formula & space group & case & theory & remark & result & observed \\
\hline
CoAs₂O₆ & #162 & - & r2SCAN+U & - & net moment 0.00 μB/atom & - \\
Ni₂SiO₄ & #227 & - & r2SCAN+DMFT at 600 K & - & magnetic ions' share of the states at the poorer edge of the gap by DMFT, taken as 0 if there is no gap or a wide band sets it 55 % & - \\
In2GeI8 & C2/m & (310) surface & r2SCAN+rVV10 & - & surface energy 0.14 J/m2 & - \\
barium manganese oxide Ba₈Mn₈O₂₃ & #38 & - & r2SCAN+U & - & energy of formation -2.55 eV/atom & - \\
W2B & I4/mcm & - & r2SCAN meta-GGA & - & shear modulus 171 GPa; Young's modulus 442 GPa & - \\
BaSiO3 & P-1 & (001) surface & r2SCAN meta-GGA & - & surface energy 0.37 J/m2 & - \\
alpha-Ti₃SiC₂ & - & - & the RPA on formation and cohesion (on r2SCAN's orbitals) & - & cohesive energy by the RPA 6.27 eV per atom & - \\
Fe₂O₂(TeO₃) & #14 & - & the RPA on the spins' coupling (on r2SCAN+U's orbitals) & - & lead of parallel spins by the RPA -128 meV per magnetic atom & - \\
Fe9Co7 & Pm-3m & - & r2SCAN meta-GGA & - & shear modulus 121 GPa; Young's modulus 304 GPa & - \\
thulium chromium boride TmCrB₄ & #55 & - & HSE06 hybrid DFT & 4f levels left out & calculated band gap 0.00 eV & - \\
intermetallic Y₆Ni₂Rh & #71 & (3 1 0) surface, spin-unpolarized & r2SCAN meta-GGA & - & surface energy 1.21 J/m2 & - \\
barium silicide BaSi & #63 & - & r2SCAN meta-GGA & - & energy of formation -0.53 eV/atom & formation enthalpy -100 kJ/mol, or -0.519 eV per atom (give or take 0.03, by Knudsen effusion) \\
Y3Zr2N4 & C2/m & - & r2SCAN meta-GGA & - & shear modulus 111 GPa; Young's modulus 270 GPa & - \\
alpha-MnAs & - & (20-21) surface & r2SCAN meta-GGA & - & surface energy 1.19 J/m2 & - \\
Ni6SnTe2 & I-4m2 & - & r2SCAN meta-GGA & the magnetic order is undecided & net moment 0.02 μB/atom & - \\
Sr₂(CN₂)F₂ & #164 & - & r2SCAN meta-GGA & - & shear modulus 14 GPa; Young's modulus 39 GPa & - \\
lithium iron germanide LiFe₆Ge₄ & #166 & - & PBEsol+DMFT at 600 K with a fixed double counting & - & magnetic ions' share of the states at the poorer edge of the gap by DMFT, taken as 0 if there is no gap or a wide band sets it 0.00 %; mean lasting moment of the Fe atoms by DMFT 1.47 μB & - \\
A15 Mo3Si & Pm-3n & (100) surface & r2SCAN meta-GGA & - & work function 4.37 eV & - \\
Ti3NbAl2C2 & P3m1 & - & r2SCAN meta-GGA & - & energy of formation -0.76 eV/atom & - \\
YCo9Si4 & I4/mcm & - & PBEsol+DMFT at 600 K with a fixed double counting & - & magnetic ions' share of the states at the poorer edge of the gap by DMFT, taken as 0 if there is no gap or a wide band sets it 0.00 % & - \\
platinum silicide Pt₄Si & #57 & - & r2SCAN meta-GGA & - & bulk modulus 237 GPa & - \\
Sc3RhO6 & R-3 & (11-23) surface & r2SCAN meta-GGA & may be polar & surface energy 1.63 J/m2 & - \\
barium vanadium oxide Ba₅V₅O₁₄ & #164 & (10-10) surface & r2SCAN meta-GGA & - & surface energy 0.92 J/m2 & - \\
Ru3PdGa4 & Pmmm & (111) surface & r2SCAN meta-GGA & - & work function 4.64 eV & - \\
magnesium ruthenium oxide Mg₂Ru₂O₇ & #98 & double counting: fixed, bands: pbesol, kelvin: 600 & PBEsol+DMFT at 600 K with a fixed double counting & - & magnetic ions' share of the states at the poorer edge of the gap by DMFT, taken as 0 if there is no gap or a wide band sets it 0.00 % & - \\
hafnium phosphide HfP₂ & #62 & - & r2SCAN meta-GGA & - & bulk modulus 137 GPa & - \\
zirconium tin oxide Zr₃SnO₈ & #215 & - & G0W0 from r2SCAN (with r2SCAN's spin-orbit coupling added) & - & calculated least direct gap by G0W0 with spin-orbit coupling 6.12 eV; calculated excess of the least direct gap over the band gap by G0W0 with spin-orbit coupling 0.05 eV & - \\
double perovskite LiLa₂SbO₆ & - & - & HSE06 hybrid DFT & - & calculated band gap 6.00 eV & - \\
AsS₂ & #4 & - & r2SCAN+rVV10 & - & density 3.39 g/cm³; energy above competing phases 18 meV/atom; cohesive energy 3.20 eV/atom & - \\
HfSnO4 & P2/c & - & r2SCAN meta-GGA & - & energy of formation -2.82 eV/atom & - \\
Ti4CN2 & Cmcm & - & r2SCAN meta-GGA & - & bulk modulus 250 GPa & - \\
HgCd₂Te₂Se & #36 & (0 1 0) surface & r2SCAN+rVV10 & - & surface energy 0.30 J/m2 & - \\